Relaxed structures from a DFT study of Y on Zn's site in ZnS (F-43m)

They can include metastable forms and reference structures, such as a clean host or a free molecule. Learned potentials proposed many of the starting structures, and made any amorphous part.

A periodic cell (S27YZn26, charge +1), relaxed in r2SCAN:
54
Lattice="-8.0852 0 8.0852 0 8.0852 8.0852 -8.0852 8.0852 0" pbc="T T T"
Zn -2.733 2.746 0.035
Zn -5.323 5.335 0.025
Zn -5.389 2.711 2.695
Zn -0.035 2.752 2.736
Zn -2.701 5.399 2.7
Zn -5.343 8.074 2.741
Zn -2.757 0.046 2.756
Zn -8.063 5.334 2.763
S -4.043 4.046 4.043
S -6.739 6.742 4.044
S -9.432 9.438 4.048
Zn -5.329 0.048 5.327
Zn -0.027 5.338 5.323
Zn -2.738 8.072 5.348
Zn -8.052 2.744 5.354
Zn -2.695 2.711 5.387
Zn -10.772 5.403 5.399
Zn -5.386 5.399 5.384
Zn -8.088 8.093 5.397
Zn -5.398 10.778 5.398
S -6.735 4.057 6.736
S -9.432 6.741 6.739
S -4.046 6.742 6.738
S -12.12 9.439 6.736
S -6.739 9.433 6.739
S -9.429 12.132 6.74
Zn -5.348 2.751 8.049
Zn -2.763 5.336 8.056
Zn -8.086 5.407 8.085
Zn -10.773 8.094 8.082
Zn -5.399 8.093 8.087
Zn -8.086 10.779 8.085
Y -8.072 16.074 8.1
S -9.435 4.058 9.435
S -12.125 6.742 9.433
S -6.737 6.74 9.433
S -9.43 9.432 9.431
S -4.049 9.438 9.434
S -12.135 12.116 9.448
S -6.74 12.133 9.43
S -14.716 9.558 9.537
S -9.597 14.676 9.592
Zn -5.398 5.403 10.772
Zn -8.084 8.092 10.771
Zn -10.772 10.777 10.772
S -9.433 6.742 12.124
S -12.125 9.449 12.131
S -6.737 9.438 12.12
S -14.807 12.118 12.12
S -9.449 12.113 12.141
S -12.127 14.809 12.129
S -9.527 9.542 14.732
S -14.661 14.677 14.661
S -12.116 12.114 14.809

A periodic cell (S27YZn26, charge -1), relaxed in r2SCAN:
54
Lattice="-8.0852 0 8.0852 0 8.0852 8.0852 -8.0852 8.0852 0" pbc="T T T"
Zn -2.771 0.063 2.737
Zn -8.073 5.327 2.772
S -4.07 4.031 4.015
S -6.75 6.761 4.002
S -9.438 9.447 4.016
Zn -5.332 0.07 5.301
Zn -5.45 5.384 5.344
Zn -2.72 2.679 5.365
Zn -8.095 8.096 5.376
Zn -0.204 5.573 5.52
Zn -2.053 7.331 6.017
S -6.76 4.04 6.717
S -9.453 6.744 6.72
S -4.214 6.7 6.727
S -12.154 9.45 6.734
S -6.748 9.455 6.694
S -9.457 12.019 6.728
Zn -2.626 5.499 7.931
Zn -5.448 8.102 8.047
Y -8.171 15.96 7.97
Zn -5.37 2.771 8.101
Zn -13.391 5.323 8.101
Zn -8.103 5.397 8.07
Zn -10.797 8.096 8.078
Zn -8.107 10.735 8.064
S -9.453 4.034 9.408
S -6.756 6.745 9.405
S -12.174 6.765 9.423
S -4.073 9.437 9.403
S -9.479 9.458 9.423
S -6.766 12.128 9.402
S -12.112 12.181 9.405
S -14.777 9.533 9.488
S -9.601 14.673 9.678
Zn -10.831 5.379 10.709
Zn -8.117 8.103 10.711
Zn -8.069 2.783 10.815
Zn -5.433 5.362 10.761
Zn -13.415 8.197 10.846
Zn -10.914 10.759 10.799
Zn -5.416 10.787 10.753
S -9.449 6.706 11.92
S -6.766 9.436 12.093
S -9.475 12.104 12.114
S -12.144 14.823 12.101
S -12.055 9.382 12.213
S -14.878 12.202 12.173
Zn -13.471 10.773 13.339
Zn -8.097 10.827 13.436
Zn -10.795 13.479 13.462
S -14.54 14.675 14.649
S -9.541 9.606 14.709
S -12.137 12.1 14.782
Zn -10.814 10.822 16.154

A periodic cell (S27YZn26, atomic moments summing to 0.5 μB), relaxed in r2SCAN with forces of up to 0.13 eV/Å left:
54
Lattice="-8.0852 0 8.0852 0 8.0852 8.0852 -8.0852 8.0852 0" pbc="T T T"
Zn -2.763 2.738 0.052
Zn -2.701 5.395 2.7
Zn -5.336 8.057 2.748
Zn -0.053 2.739 2.766
S -4.041 4.025 4.043
S -6.743 6.724 4.031
S -9.449 9.4 4.042
Zn -8.034 2.738 5.322
Zn -2.745 8.054 5.341
Zn -5.388 5.395 5.381
Zn -8.087 8.084 5.391
Zn -10.785 10.75 5.384
Zn -5.393 10.788 5.393
Zn -8.102 13.427 5.386
S -6.731 4.048 6.733
S -9.434 6.726 6.736
S -4.036 6.721 6.74
S -12.127 9.401 6.721
S -6.732 9.42 6.734
S -9.439 12.089 6.729
Zn -5.316 2.742 8.031
Y -8.071 0.325 8.099
Zn -8.086 5.398 8.085
Zn -10.78 8.083 8.082
Zn -5.391 8.083 8.087
Zn -8.086 10.769 8.085
Zn -10.787 13.424 8.063
Zn -5.385 13.425 8.101
S -9.437 4.048 9.44
S -12.136 6.723 9.43
S -6.735 6.726 9.435
S -9.436 9.419 9.438
S -12.115 12.137 9.436
S -6.733 12.092 9.44
S -4.044 9.403 9.45
S -9.481 14.697 9.47
S -14.593 9.68 9.659
Zn -8.083 8.083 10.779
Zn -10.777 10.789 10.777
Zn -5.388 10.754 10.785
Zn -8.075 13.429 10.782
Zn -13.474 13.476 10.783
Zn -10.772 16.129 10.768
S -9.429 6.722 12.138
S -12.123 9.442 12.131
S -6.721 9.402 12.128
S -14.819 12.136 12.141
S -9.435 12.136 12.119
S -12.127 14.817 12.129
Zn -10.783 13.476 13.473
Zn -13.487 16.128 13.484
S -9.645 9.663 14.611
S -12.136 12.134 14.82
S -14.779 14.696 14.781

A periodic cell (S27YZn26, atomic moments summing to 0.5 μB), relaxed in r2SCAN with forces of up to 0.11 eV/Å left:
54
Lattice="-8.0852 0 8.0852 0 8.0852 8.0852 -8.0852 8.0852 0" pbc="T T T"
Zn -5.402 5.403 0.082
Y -7.874 7.822 0.272
Zn -5.489 7.966 2.633
Zn -8.043 5.394 2.733
Zn -2.692 5.393 2.708
Zn -2.788 0.04 2.776
Zn -0.064 2.772 2.767
S -4.057 4.04 4.053
S -6.768 6.72 4.142
S -9.449 9.424 4.071
Zn -5.352 0.044 5.343
Zn -0.049 5.34 5.341
Zn -2.715 2.705 5.4
Zn -5.403 5.383 5.421
Zn -8.103 8.087 5.446
Zn -2.718 8.1 5.392
Zn -5.38 10.75 5.398
S -6.763 4.031 6.744
S -9.451 6.722 6.758
S -4.057 6.732 6.751
S -12.136 9.431 6.757
S -6.75 9.429 6.766
S -9.448 12.121 6.761
Zn -5.363 2.769 8.062
Zn -2.792 5.332 8.071
Zn -8.098 5.388 8.101
Zn -10.767 8.091 8.101
Zn -5.41 8.078 8.104
Zn -8.099 10.766 8.112
Zn -2.706 10.772 8.086
S -9.457 4.035 9.443
S -12.069 6.723 9.437
S -4.06 9.427 9.448
S -6.747 6.719 9.456
S -9.444 9.428 9.457
S -12.139 12.103 9.471
S -6.756 12.086 9.455
S -14.705 9.68 9.595
S -9.695 14.643 9.634
Zn -8.094 8.083 10.79
Zn -10.807 10.751 10.829
Zn -5.407 10.776 10.791
Zn -13.493 13.463 10.803
S -9.445 6.734 12.146
S -12.177 9.362 12.114
S -6.754 9.431 12.143
S -14.827 12.106 12.161
S -9.442 12.098 12.158
S -12.142 14.799 12.16
Zn -8.119 10.765 13.497
Zn -10.796 13.445 13.507
S -14.673 14.661 14.612
S -9.448 9.411 14.842
S -12.144 12.097 14.858

A periodic cell (S27YZn26, atomic moments summing to 0.5 μB), relaxed in r2SCAN with forces of up to 0.18 eV/Å left:
54
Lattice="-8.0852 0 8.0852 0 8.0852 8.0852 -8.0852 8.0852 0" pbc="T T T"
Zn -2.745 2.76 0.038
Zn -5.314 5.336 0.027
Zn -8.051 5.342 2.747
Zn -2.742 0.035 2.751
S -4.044 4.032 4.039
S -6.73 6.73 4.031
S -9.428 9.425 4.04
Zn -5.32 0.036 5.328
Zn -8.041 2.762 5.326
Zn -5.406 5.387 5.385
Zn -0.046 5.392 5.383
Zn -8.086 8.078 5.385
Zn -10.776 10.774 5.386
Zn -2.62 7.966 5.454
S -6.729 4.024 6.735
S -9.435 6.719 6.729
S -4.106 6.71 6.746
S -12.123 9.427 6.731
S -6.738 9.419 6.724
S -9.43 12.08 6.729
Y -0.22 7.84 7.845
Zn -2.694 5.392 8.025
Zn -8.083 5.386 8.075
Zn -10.778 8.081 8.076
Zn -5.417 8.077 8.075
Zn -13.477 10.769 8.089
Zn -8.088 10.762 8.067
S -9.421 4.028 9.431
S -12.124 6.728 9.432
S -6.734 6.716 9.426
S -14.81 9.422 9.442
S -9.432 9.423 9.419
S -4.051 9.418 9.426
S -12.128 12.091 9.414
S -6.739 12.118 9.419
S -9.593 14.663 9.648
Zn -8.086 8.076 10.741
Zn -10.778 5.38 10.76
Zn -13.461 8.097 10.784
Zn -10.805 10.745 10.784
Zn -16.159 10.773 10.775
Zn -5.39 10.784 10.774
Zn -13.474 13.445 10.763
S -9.413 6.706 12.052
S -6.735 9.417 12.11
S -14.827 12.096 12.114
S -9.442 12.107 12.105
S -12.128 14.802 12.112
S -12.093 9.358 12.156
Zn -13.464 10.748 13.44
Zn -10.778 13.466 13.464
S -9.572 9.674 14.672
S -14.584 14.657 14.651
S -12.131 12.104 14.801

A periodic cell (S27YZn26, charge -1), relaxed in r2SCAN with forces of up to 0.25 eV/Å left:
54
Lattice="-8.0852 0 8.0852 0 8.0852 8.0852 -8.0852 8.0852 0" pbc="T T T"
Y -7.934 8.042 0.167
Zn -5.973 6.077 0.732
Zn -5.589 7.873 2.425
Zn -5.324 2.697 2.692
Zn -7.995 5.399 2.698
Zn -2.745 0.066 2.757
S -3.995 4.061 4.043
S -6.74 6.724 4.146
S -9.395 9.455 4.053
Zn -5.307 0.044 5.337
Zn -5.351 5.412 5.402
Zn -8.046 8.108 5.429
Zn -10.735 10.825 5.393
S -6.716 4.048 6.705
S -9.392 6.731 6.707
S -4.01 6.764 6.732
S -12.068 9.454 6.731
S -6.684 9.459 6.718
S -9.373 12.155 6.743
Zn -5.283 2.813 8.019
Zn -2.711 5.38 8.047
Zn -8.066 5.402 8.073
Zn -10.69 8.096 8.062
Zn -5.367 8.121 8.083
Zn -8.022 10.787 8.078
S -9.405 4.025 9.397
S -11.875 6.714 9.412
S -6.702 6.74 9.419
S -9.383 9.451 9.42
S -3.991 9.454 9.411
S -12.078 12.158 9.436
S -6.708 12.043 9.475
S -14.664 9.791 9.56
S -9.625 14.696 9.61
Zn -10.685 5.385 10.78
Zn -8.045 8.107 10.77
Zn -10.788 10.74 10.799
Zn -13.447 13.502 10.789
Zn -8.099 2.834 10.855
S -12.2 9.344 12.002
S -9.385 6.755 12.126
S -6.687 9.449 12.119
S -9.437 12.12 12.105
S -12.087 14.826 12.137
S -14.766 12.15 12.153
Zn -8.041 5.402 13.428
Zn -10.827 8.126 13.367
Zn -13.33 10.783 13.445
Zn -8.078 10.817 13.414
Zn -10.786 13.412 13.512
S -14.631 14.719 14.613
S -9.502 9.5 14.699
S -12.168 12.172 14.818
Zn -10.825 10.873 16.069

A periodic cell (S27YZn26, charge -1), relaxed in r2SCAN with forces of up to 0.10 eV/Å left:
54
Lattice="-8.0852 0 8.0852 0 8.0852 8.0852 -8.0852 8.0852 0" pbc="T T T"
Zn -2.802 0.074 2.763
Zn -8.066 5.332 2.766
S -4.077 4.045 4.01
S -6.743 6.774 3.977
S -9.438 9.459 4.007
Zn -5.368 0.05 5.325
Zn -8.081 2.763 5.335
Zn -5.474 5.39 5.334
Zn -2.723 2.695 5.355
Zn -8.086 8.102 5.355
Zn -2.14 7.472 5.965
S -6.754 4.035 6.718
S -9.441 6.748 6.703
S -4.29 6.715 6.713
S -12.15 9.447 6.717
S -6.752 9.465 6.686
S -9.406 12.042 6.661
Zn -2.364 5.775 7.71
Y -0.153 7.925 8.015
Zn -5.48 8.099 8.049
Zn -10.844 2.771 8.09
Zn -5.324 2.803 8.102
Zn -13.427 5.359 8.074
Zn -8.093 5.403 8.055
Zn -10.786 8.103 8.058
Zn -8.11 10.755 8.05
S -12.025 12.219 9.329
S -9.449 4.052 9.413
S -6.771 6.742 9.421
S -12.15 6.755 9.405
S -4.087 9.439 9.397
S -9.464 9.452 9.41
S -6.765 12.135 9.394
S -14.73 9.519 9.458
S -9.615 14.691 9.738
Zn -10.815 5.4 10.738
Zn -5.348 5.358 10.673
Zn -8.125 8.1 10.729
Zn -5.418 10.796 10.747
Zn -8.069 2.734 10.755
Zn -13.387 8.185 10.834
Zn -10.918 10.784 10.756
S -9.401 6.679 12.009
S -6.765 9.441 12.092
S -14.759 12.103 12.063
S -9.471 12.105 12.101
S -12.168 14.822 12.115
S -11.995 9.355 12.19
Zn -8.105 5.324 13.377
Zn -13.408 10.71 13.359
Zn -10.786 13.482 13.445
S -14.667 14.675 14.636
S -9.543 9.667 14.715
S -12.152 12.124 14.775

A periodic cell (S27YZn26, charge -1), relaxed in r2SCAN with forces of up to 0.10 eV/Å left:
54
Lattice="-8.0852 0 8.0852 0 8.0852 8.0852 -8.0852 8.0852 0" pbc="T T T"
Zn -5.51 5.52 0.195
Zn -6.047 7.326 2.088
Zn -7.911 5.551 2.59
Zn -5.386 2.67 2.74
Zn -8.094 10.818 2.747
Zn -2.768 0.055 2.798
Zn -2.655 5.378 2.755
S -4.035 4.025 4.086
S -9.421 9.427 4.093
S -6.747 6.699 4.259
Zn -0.036 5.319 5.325
Zn -5.332 0.054 5.362
Zn -8.129 2.767 5.379
Zn -10.766 5.349 5.436
Zn -10.775 10.78 5.429
Zn -5.366 5.371 5.471
Zn -8.075 8.094 5.478
S -6.739 4.024 6.777
S -9.43 6.735 6.783
S -4.018 6.752 6.763
S -12.113 9.428 6.785
S -6.714 9.448 6.769
S -9.423 12.117 6.783
Zn -10.828 2.765 8.088
Zn -2.798 5.314 8.082
Zn -8.085 5.389 8.118
Zn -10.738 8.094 8.137
Zn -5.391 8.088 8.107
Zn -8.085 10.726 8.125
Zn -13.461 10.813 8.113
Y -8.014 15.953 8.21
S -9.432 4.03 9.47
S -11.969 6.7 9.462
S -6.734 6.737 9.468
S -9.439 9.445 9.493
S -4.037 9.44 9.46
S -6.739 12.008 9.466
S -12.135 12.09 9.487
S -14.728 9.596 9.565
S -9.726 14.664 9.617
Zn -8.093 8.088 10.811
Zn -13.479 13.469 10.809
Zn -10.804 10.762 10.93
S -12.221 9.386 12.069
S -9.404 12.19 12.109
S -9.442 6.755 12.187
S -6.752 9.439 12.175
S -14.803 12.094 12.158
S -12.127 14.812 12.171
Zn -10.864 8.188 13.428
Zn -13.364 10.759 13.484
S -14.678 14.666 14.586
S -9.505 9.521 14.792
S -12.175 12.183 14.884

A periodic cell (S64YZn63, charge +1), relaxed in r2SCAN:
128
Lattice="-10.7802 0 10.7802 0 10.7802 10.7802 -10.7802 10.7802 0" pbc="T T T"
Zn -2.756 2.756 0.029
Zn -5.388 5.387 0.013
Zn -8.008 8.011 0.019
Zn -5.396 2.701 2.7
Zn -8.082 5.387 2.698
Zn -2.701 5.396 2.701
Zn -5.386 8.08 2.699
Zn -2.772 0.028 2.77
Zn -0.029 2.761 2.758
Zn -10.762 8.011 2.771
Zn -8.02 10.76 2.76
S -4.043 4.04 4.043
S -6.738 6.736 4.042
S -9.434 9.43 4.043
S -12.129 12.125 4.046
Zn -5.39 0.012 5.39
Zn -8.08 2.701 5.383
Zn -2.7 2.7 5.395
Zn -10.767 5.387 5.392
Zn -5.39 5.391 5.39
Zn -0.013 5.387 5.388
Zn -13.476 8.085 5.405
Zn -8.082 8.081 5.394
Zn -2.7 8.08 5.385
Zn -10.781 10.78 5.4
Zn -5.39 10.765 5.39
Zn -8.087 13.473 5.401
S -6.737 4.041 6.737
S -9.43 6.737 6.739
S -4.042 6.735 6.738
S -12.126 9.432 6.739
S -6.74 9.427 6.739
S -14.821 12.128 6.739
S -9.435 12.123 6.739
S -12.131 14.819 6.74
Zn -8.01 0.028 8.008
Zn -10.752 2.756 8.025
Zn -0.022 8.011 8.007
Zn -2.757 10.758 8.023
Zn -5.384 2.7 8.079
Zn -13.473 5.397 8.087
Zn -8.08 5.396 8.079
Zn -2.699 5.387 8.081
Zn -16.155 8.085 8.085
Zn -10.779 8.087 8.087
Zn -5.395 8.081 8.08
Zn -13.474 10.783 8.086
Zn -8.087 10.778 8.087
Zn -10.783 13.474 8.087
Zn -5.4 13.473 8.088
Zn -8.086 16.154 8.085
S -9.432 4.046 9.432
S -12.126 6.736 9.434
S -6.739 6.737 9.43
S -14.821 9.432 9.434
S -9.433 9.43 9.433
S -4.045 9.43 9.433
S -17.514 12.125 9.431
S -12.127 12.125 9.433
S -6.739 12.123 9.435
S -14.82 14.819 9.429
S -9.436 14.819 9.436
S -12.126 17.516 9.433
Zn -8.021 2.76 10.75
Zn -10.78 5.401 10.78
Zn -5.391 5.388 10.767
Zn -2.773 8.01 10.756
Zn -13.474 8.087 10.782
Zn -8.087 8.087 10.778
Zn -16.16 10.78 10.78
Zn -10.78 10.78 10.78
Zn -5.401 10.78 10.78
Zn -13.473 13.474 10.777
Zn -8.087 13.474 10.782
Zn -10.78 16.162 10.78
Y -10.774 21.515 10.787
S -12.129 4.046 12.129
S -14.822 6.737 12.13
S -9.434 6.736 12.126
S -17.516 9.43 12.127
S -12.127 9.43 12.128
S -6.739 9.432 12.126
S -14.821 12.123 12.125
S -9.433 12.125 12.127
S -4.047 12.125 12.129
S -17.498 14.838 12.137
S -12.125 14.819 12.125
S -6.74 14.819 12.131
S -14.849 17.488 12.143
S -9.434 17.517 12.126
S -20.084 12.26 12.256
S -12.282 20.064 12.278
Zn -8.087 5.398 13.473
Zn -10.782 8.087 13.473
Zn -5.405 8.085 13.475
Zn -13.473 10.778 13.473
Zn -8.087 10.783 13.473
Zn -16.159 13.473 13.473
Zn -10.778 13.474 13.473
Zn -13.475 16.154 13.475
S -12.13 6.737 14.822
S -14.821 9.427 14.82
S -9.434 9.432 14.821
S -17.496 12.136 14.845
S -12.125 12.123 14.821
S -6.739 12.128 14.821
S -20.203 14.838 14.842
S -14.823 14.817 14.825
S -9.429 14.819 14.82
S -17.517 17.51 14.823
S -12.144 17.488 14.85
S -14.847 20.196 14.847
Zn -8.085 8.085 16.155
Zn -10.78 10.78 16.159
Zn -13.473 13.473 16.161
Zn -16.17 16.168 16.17
S -12.127 9.43 17.515
S -14.842 12.134 17.498
S -9.431 12.125 17.513
S -17.516 14.817 17.517
S -12.135 14.836 17.5
S -20.197 17.488 17.492
S -14.822 17.51 17.518
S -17.493 20.196 17.494
S -12.25 12.252 20.091
S -20.061 20.064 20.06
S -14.84 14.836 20.205
S -17.491 17.488 20.197

A periodic cell (S64YZn63, charge -1), relaxed in r2SCAN:
128
Lattice="-10.7802 0 10.7802 0 10.7802 10.7802 -10.7802 10.7802 0" pbc="T T T"
Y -10.655 10.713 0.172
Zn -8.686 8.74 0.703
Zn -8.325 10.533 2.413
Zn -8.053 5.358 2.694
Zn -2.706 5.394 2.688
Zn -10.727 8.077 2.702
Zn -2.793 0.037 2.766
Zn -0.06 2.835 2.785
S -4.043 4.036 4.044
S -6.728 6.732 4.044
S -12.131 12.13 4.046
S -9.473 9.403 4.153
Zn -5.396 0.003 5.397
Zn -2.699 2.698 5.396
Zn -5.392 5.391 5.388
Zn -8.081 8.073 5.41
Zn -10.791 10.781 5.435
Zn -10.783 16.18 5.406
S -6.732 4.034 6.736
S -9.443 6.723 6.737
S -4.039 6.731 6.739
S -12.147 9.421 6.742
S -6.737 9.432 6.736
S -14.823 12.13 6.738
S -9.434 12.136 6.743
S -12.132 14.819 6.742
Zn -8.085 5.396 8.066
Zn -10.786 8.081 8.079
Zn -5.399 8.086 8.07
Zn -13.478 10.772 8.084
Zn -8.088 10.782 8.076
Zn -16.171 13.47 8.089
Zn -10.772 13.479 8.089
Zn -13.474 16.169 8.088
S -9.439 4.056 9.402
S -12.138 6.731 9.417
S -6.74 6.736 9.427
S -14.811 9.413 9.394
S -9.436 9.429 9.424
S -4.057 9.434 9.417
S -17.518 12.117 9.433
S -12.127 12.123 9.428
S -6.743 12.13 9.422
S -14.82 14.817 9.429
S -9.427 14.821 9.416
S -12.126 17.522 9.429
Zn -8.006 2.799 10.727
Zn -2.772 8.03 10.746
Zn -10.788 5.397 10.765
Zn -5.385 5.391 10.771
Zn -13.492 8.084 10.772
Zn -8.091 8.086 10.775
Zn -16.117 10.768 10.759
Zn -10.784 10.778 10.778
Zn -5.405 10.785 10.768
Zn -13.469 13.475 10.785
Zn -8.092 13.485 10.773
Zn -10.77 16.154 10.769
S -12.154 4.057 12.109
S -14.806 6.695 12.102
S -9.438 6.731 12.121
S -17.286 9.391 12.131
S -12.135 9.428 12.12
S -6.739 9.428 12.124
S -14.81 12.139 12.121
S -9.435 12.126 12.123
S -4.057 12.134 12.116
S -12.134 14.82 12.125
S -6.723 14.811 12.107
S -17.485 14.854 12.136
S -14.847 17.495 12.134
S -9.451 17.409 12.174
S -20.101 12.481 12.269
S -12.366 20.067 12.293
Zn -8.088 5.392 13.474
Zn -16.087 8.043 13.491
Zn -10.786 8.088 13.469
Zn -5.4 8.08 13.478
Zn -13.485 10.779 13.469
Zn -8.092 10.78 13.471
Zn -16.227 13.408 13.491
Zn -10.784 13.479 13.471
Zn -5.401 13.488 13.465
Zn -13.488 16.152 13.486
S -17.618 12.034 14.729
S -12.126 6.731 14.817
S -14.802 9.432 14.842
S -9.436 9.428 14.819
S -12.132 12.127 14.815
S -6.737 12.123 14.814
S -14.858 14.796 14.802
S -9.432 14.813 14.823
S -17.52 17.511 14.82
S -12.153 17.497 14.829
S -20.202 14.864 14.867
S -14.857 20.201 14.851
Zn -16.236 10.796 16.096
Zn -18.841 13.422 16.119
Zn -13.499 13.478 16.147
Zn -13.475 8.082 16.164
Zn -10.786 10.783 16.161
Zn -8.086 13.48 16.158
Zn -16.176 16.151 16.172
Zn -10.794 16.172 16.151
Zn -13.485 18.845 16.174
Zn -18.866 18.862 16.171
S -12.144 9.434 17.499
S -14.878 12.129 17.46
S -9.433 12.138 17.495
S -17.546 14.804 17.485
S -12.153 14.831 17.487
S -20.203 17.493 17.496
S -14.842 17.512 17.506
S -17.491 20.197 17.49
Zn -10.795 8.048 18.788
Zn -13.541 10.785 18.788
Zn -8.04 10.79 18.787
Zn -16.193 13.487 18.83
Zn -10.787 13.51 18.81
Zn -13.498 16.175 18.844
Zn -18.809 16.206 18.894
Zn -16.227 18.798 18.908
S -20.107 20.105 19.978
S -12.228 12.201 20.094
S -14.853 14.829 20.18
S -17.588 17.56 20.255
Zn -13.523 13.514 21.529
Zn -16.226 16.218 21.487

A periodic cell (S64YZn63, atomic moments summing to 0.5 μB), relaxed in r2SCAN with forces of up to 0.11 eV/Å left:
128
Lattice="-10.7802 0 10.7802 0 10.7802 10.7802 -10.7802 10.7802 0" pbc="T T T"
Zn -2.702 2.702 0.002
Zn -8.082 8.095 0.066
Y -10.562 10.56 0.229
Zn -8.18 10.665 2.604
Zn -5.394 2.699 2.7
Zn -8.078 5.375 2.705
Zn -2.702 5.394 2.701
Zn -10.723 8.087 2.711
Zn -2.788 0.038 2.78
Zn -0.043 2.801 2.776
S -4.041 4.037 4.048
S -6.731 6.734 4.051
S -9.443 9.415 4.123
S -12.126 12.127 4.054
Zn -8.082 2.7 5.387
Zn -5.388 5.389 5.392
Zn -8.074 8.073 5.427
Zn -2.698 8.082 5.39
Zn -16.168 10.784 5.396
Zn -10.784 10.781 5.432
Zn -13.478 13.478 5.4
Zn -10.784 16.167 5.397
S -6.733 4.038 6.741
S -9.435 6.724 6.749
S -4.04 6.732 6.742
S -12.137 9.422 6.749
S -14.821 12.127 6.743
S -9.426 12.132 6.749
S -12.129 14.819 6.744
S -6.726 9.431 6.75
Zn -8.007 0.04 7.997
Zn -0.035 8.014 7.992
Zn -10.78 2.701 8.079
Zn -13.475 5.385 8.088
Zn -8.081 5.393 8.081
Zn -2.698 5.385 8.085
Zn -10.779 8.082 8.09
Zn -5.392 8.081 8.084
Zn -13.475 10.777 8.088
Zn -8.085 10.777 8.089
Zn -16.164 13.479 8.085
Zn -10.777 13.475 8.089
Zn -5.391 13.471 8.086
Zn -8.072 16.162 8.091
S -9.435 4.053 9.421
S -12.127 6.73 9.435
S -6.735 6.732 9.437
S -14.814 9.422 9.427
S -9.431 9.427 9.439
S -4.05 9.432 9.43
S -17.51 12.127 9.438
S -12.126 12.124 9.435
S -6.737 12.122 9.438
S -14.818 14.818 9.434
S -9.43 14.816 9.434
S -12.129 17.515 9.435
Zn -8.009 2.801 10.74
Zn -2.792 8.011 10.749
Zn -10.78 5.393 10.783
Zn -13.472 8.082 10.783
Zn -8.085 8.082 10.783
Zn -16.131 10.782 10.779
Zn -10.78 10.779 10.782
Zn -5.395 10.778 10.785
Zn -13.473 13.473 10.785
Zn -8.085 13.473 10.784
Zn -10.782 16.15 10.782
Zn -16.166 16.166 10.778
Zn -5.386 16.163 10.779
S -12.141 4.053 12.13
S -14.814 6.724 12.127
S -9.431 6.73 12.132
S -17.44 9.417 12.121
S -12.123 9.427 12.131
S -6.736 9.427 12.131
S -14.813 12.131 12.137
S -9.431 12.121 12.132
S -4.049 12.13 12.132
S -17.483 14.846 12.149
S -12.131 14.815 12.134
S -6.733 14.815 12.131
S -14.848 17.482 12.15
S -9.434 17.474 12.133
S -20.07 12.416 12.274
S -12.382 20.04 12.305
Zn -16.136 8.075 13.488
Zn -10.779 8.082 13.477
Zn -13.472 10.777 13.478
Zn -8.085 10.778 13.477
Zn -16.19 13.443 13.5
Zn -10.778 13.473 13.477
Zn -18.863 16.174 13.481
Zn -13.473 16.159 13.494
Zn -16.179 18.86 13.482
S -12.125 6.732 14.828
S -14.812 9.432 14.836
S -9.431 9.427 14.826
S -17.552 12.066 14.791
S -12.124 12.122 14.826
S -6.736 12.123 14.827
S -14.829 14.803 14.828
S -9.432 14.814 14.829
S -17.513 17.508 14.832
S -12.118 17.497 14.835
S -20.194 14.846 14.862
S -14.85 20.191 14.858
Zn -16.183 10.787 16.159
Zn -10.777 10.778 16.167
Zn -18.843 13.443 16.153
Zn -13.477 13.47 16.172
Zn -16.167 16.157 16.178
Zn -10.782 16.16 16.179
Zn -13.468 18.846 16.175
Zn -18.863 18.862 16.166
S -12.134 9.433 17.511
S -14.829 12.122 17.515
S -9.432 12.132 17.511
S -17.518 14.804 17.516
S -12.132 14.812 17.523
S -20.195 17.485 17.497
S -14.822 17.504 17.525
S -17.488 20.192 17.497
Zn -13.487 10.784 18.855
Zn -16.173 18.845 18.88
S -20.044 20.045 19.964
S -12.143 12.141 20.199
S -14.821 14.812 20.213
S -17.516 17.501 20.229

A periodic cell (S27YZn26, charge -1), relaxed in r2SCAN with forces of up to 0.15 eV/Å left:
54
Lattice="-8.0852 0 8.0852 0 8.0852 8.0852 -8.0852 8.0852 0" pbc="T T T"
Zn -2.464 2.376 0.267
Zn -2.091 0.66 2.005
Zn -0.037 2.717 2.746
Zn -2.72 5.378 2.713
Zn -5.382 8.047 2.705
S -6.768 6.717 4.027
S -4.084 4.023 4.06
S -9.443 9.44 4.107
Zn -2.793 8.014 5.281
Zn -2.746 2.652 5.394
Zn -5.414 5.397 5.388
Zn -8.13 8.06 5.392
Zn -8.074 13.385 5.393
Zn -5.349 10.78 5.475
S -6.754 4.032 6.73
S -9.454 6.699 6.739
S -4.064 6.719 6.744
S -12.157 9.379 6.745
S -6.76 9.381 6.732
S -9.464 12.064 6.733
Zn -5.336 2.733 8.046
Zn -8.108 5.398 8.094
Zn -10.786 8.052 8.088
Zn -5.451 8.051 8.117
Y -0.16 8.223 8.071
Zn -8.096 10.738 8.086
Zn -5.304 13.313 8.091
Zn -10.841 13.381 8.057
S -12.149 6.696 9.439
S -9.441 9.388 9.449
S -12.152 12.103 9.449
S -6.765 12.082 9.447
S -9.412 4.111 9.487
S -6.752 6.669 9.462
S -4.282 9.383 9.522
S -14.667 9.572 9.54
S -9.568 14.574 9.518
Zn -8.089 8.042 10.791
Zn -10.787 10.768 10.778
Zn -5.481 10.752 10.843
Zn -8.094 13.413 10.791
Zn -13.43 13.506 10.873
S -12.176 9.419 12.101
S -9.469 12.129 12.112
S -12.053 14.805 12.122
S -9.432 6.671 12.155
S -6.76 9.357 12.18
S -14.78 12.087 12.168
Zn -8.048 10.85 13.355
Zn -13.417 16.042 13.425
Zn -10.886 13.431 13.51
S -9.59 9.573 14.453
S -14.712 14.637 14.794
S -12.005 11.964 14.944
